Calculated properties

At the rev-vdW-DF2 level, ordered BaZr0.5Ti0.5O3 (space group Amm2) ((001)-plane biaxial strain: +1.5%) shows an electron band mass of 0.75 m0.
According to LDA, HfSSe (space group P3m1) (+1.5% biaxial strain parallel to (0001), zero out-of-plane strain) has a lowest zone-centre optic mode frequency (negative when imaginary) of 109.4 1/cm.
According to PBEsol, MgHg2PAs (space group P3m1) has a mean atomic volume of 21.4 Å3/atom.
According to r2SCAN, Hf4Zr3N7 (space group R-3m) (under +4.5% shear between [0001] and [1-100]) has an average nearest-neighbor distance of 2.228 Å, a d_min(Hf–first shell) of 2.200 Å and a longest Hf–X distance (X = first-shell neighbor) of 2.328 Å.
According to LDA, ordered MoS0.25Te1.75 (space group Pm) (under +3.6% shear between [100] and [001]) has a computed electronic band gap of 0.43 eV.
According to PBE+D3(BJ), As2SeTe2 (space group C2/m) has a heat of formation of 0.00 eV per atom.
According to PBE, LiSi2 (space group I4/mcm) has a computed electronic band gap of 0.00 eV.
According to PBEsol, Mn2TeSe (space group P-6m2) (at 3 GPa) has a mean atomic volume of 23.9 Å3/atom.
At the HSE06@PBE level, Ba2BiTaO6 (space group R-3) ((0001)-plane biaxial strain: -1%) shows a computed electronic band gap of 3.69 eV. In the lab, Ba2BiTaO6 (R-3) shows a band gap of 3.2 eV (film, 40 nm, optical absorption).
According to LDA, B4P2AsSb (space group Cm) has a mean atomic volume of 13.2 Å3/atom.
According to HSE06, In5NP3As (space group Cc) (Cc order with 47% unlike pairs) has a computed electronic band gap of 0.00 eV.
According to Stillinger-Weber (force field), ordered CdS0.5Se0.5 (space group P3m1) (under 1.5 GPa) (remark: without LO-TO splitting) has a highest phonon wavenumber at q = 0 (without LO–TO splitting) of 371 1/cm.
At the PET-OMat-S (machine-learned potential) level, ordered RuPdSi1.5Ge0.5 (space group Pm) shows a Hill-averaged shear modulus G_H of 86.15 GPa, a modulus of elasticity (Hill average) of 222.1 GPa, a VRH Poisson's ratio of 0.289, a speed of sound (longitudinal, polycrystalline) of 5.970 km s⁻¹, a transverse sound velocity v_t of the polycrystalline aggregate of 3.251 km s⁻¹ and a Debye temperature from elastic wave velocities of 442.1 K.
According to LDA (VWN), Ru3Cu2 (space group P-3m1) has a density of states within about 0.2 eV of the Fermi energy of 1.587 states/eV per atom and a largest local spin magnetic moment μ_spin of 0.000 μB.
According to PBE, half-Heusler TiPtGe (space group F-43m) (remark: doubtful) has a computed electronic band gap of 0.87 eV.
According to PBEsol, TiBiFe2O6 (space group R3) (-2.4% uniaxial strain parallel to [0001]) has a density of states within about 0.2 eV of the Fermi energy of 0.764 states/eV per atom, a largest local spin magnetic moment μ_spin of 3.511 μB, a strain energy E_s of 2.368 meV/atom and a longitudinal stress in uniaxial tension (+) or compression (−) of -2.600 GPa.